Simulation summary

orthorhombic silicon(IV) oxide (SiO2) (space group #33)
functional: GGA-PBE
calculated bandgap: 5.61 eV
experiment: SiO2 (hexagonal, P3121): band gap = 8.9 eV (direct)

cubic elemental antimony (Sb) (space group #225)
functional: GGA-PBE
calculated density: 7.422 g/cm³
avg. NN distance rNN: 3.377 angstrom
lattice parameter a: 4.776 angstrom
mean Sb-site bond distance (CN = 12): 3.377 angstrom
experiment: a = 4.61 Å (diffraction); Sb (alpha (grey), rhombohedral, R-3m): density = 6.68 g/cm³ (298 K)

orthorhombic MgO2Zn (space group #51), +2% biaxial strain in the (100) plane
functional: PBE+D3(BJ)
volume per atom: 11.6 A^3/atom

CsKWF6 (space group I-4m2)
functional: PET-MAD-S 1.6 (machine-learned potential)
volume per atom: 18.9 A^3/atom

TiO2 (space group Fd-3m), at 1.5 GPa
functional: GFN1-xTB (tight binding)
electron effective mass: 1.70 m_0
experiment: TiO2 (anatase, I41/amd) at ambient pressure: electron mass = 1 m_e (single crystal)

In2NSb (space group P3m1), on the lattice of In2NAs
functional: GGA-PBE
avg. NN distance rNN: 2.307 angstrom
mean Sb-site bond distance (CN = 4): 2.711 angstrom

cubic FeOs2Sn (space group #225)
functional: r2SCAN meta-GGA
total magnetic moment per atom: 1.07 μ_B/atom

zincblende gallium mononitride (space group #216), -2.4% biaxial strain in the (001) plane
functional: Stillinger-Weber (force field)
volume per atom: 11.2 A^3/atom
experiment: unstrained GaN (P63mc): volume = 11.52 Å³/atom (diffraction)

rhombohedral BiO6RuTi2 (space group #146)
functional: SevenNet-l3i5 (machine-learned potential)
C44: 43.76 GPa

shandite-type Ni3Sn2S2 (space group R-3m)
functional: GGA-PBEsol
volume per atom: 15.8 A^3/atom
experiment: volume = 16.25 Å³/atom (diffraction)

trigonal As2In6P3Sb (space group #156), -1.5% biaxial strain in the (0001) plane, other dimensions held
functional: PBE0
calculated bandgap: 0.63 eV

orthorhombic MoS9W2 (space group #65), at 3 GPa
functional: GGA-PBE
lattice parameter a: 8.985 angstrom
b: 15.55 angstrom
cell length c: 4.622 angstrom
calculated density: 3.867 g/cm³
avg. NN distance rNN: 2.319 angstrom
shortest S–X distance (X in the first shell): 2.311 angstrom

trigonal CGeOSr (space group #156)
functional: LAK
mh* (harmonic average over directions): 1.924 m_0

orthorhombic Co4NiSi10 (space group #71), at 4 GPa
functional: DFT-LDA
near-Fermi-level density of states (DOS, window half-width ≈ 0.4 eV): 0.277 states/eV per atom

tetragonal barium metatitanate, +1% biaxial strain in the (110) plane
functional: rigid-ion Morse (force field)
remark: doubtful
total energy per atom referenced to zero strain: 2.736 meV atom⁻¹
avg. in-plane stress (+ = tension): 3.354 GPa

Li2PbSi (space group P63/mmc), at 0.5 GPa
functional: LAK
volume per atom: 23.3 A^3/atom

delta-TiH2 (space group Fm-3m)
functional: GGA-PBE
remark: without LO-TO splitting
highest optical phonon frequency at Γ: 1286 1/cm

cubic BaNbO3
functional: vdW-DF-cx
bulk modulus B: 183 GPa

tetragonal AuCuTi2 (space group #99)
functional: GGA-PBE
volume per atom: 15.8 A^3/atom

beta-lithium aluminide (space group #227)
functional: PBE+D3(BJ)
lowest Γ-point phonon frequency excluding acoustic modes (imaginary reported as negative): 289.7 1/cm

tetragonal CuLa2PdSb4 (space group #115)
functional: GGA-PBEsol
formation energy from the elements: -0.84 eV atom⁻¹

wurtzite beryllium telluride, -0.75% biaxial strain in the (0001) plane
functional: GW (G₀W₀@PBEsol)
calculated minimum vertical band gap: 3.778 eV
experiment: unstrained BeTe (F-43m): smallest direct gap = 4.1 eV (298 K)

monoclinic Mg3SSe7Zn5 (space group #6), -1.5% biaxial strain in the (010) plane
functional: GGA-PBE
lattice parameter a: 8.081 angstrom
b: 4.147 angstrom
cell length c: 12.11 angstrom
calculated density: 4.274 g/cm³
avg. NN distance rNN: 2.455 angstrom
shortest Se–X distance (X in the first shell): 2.452 angstrom

trigonal Al6CoPt3 (space group #156)
functional: GGA-PBE
formation energy from the elements: -0.84 eV atom⁻¹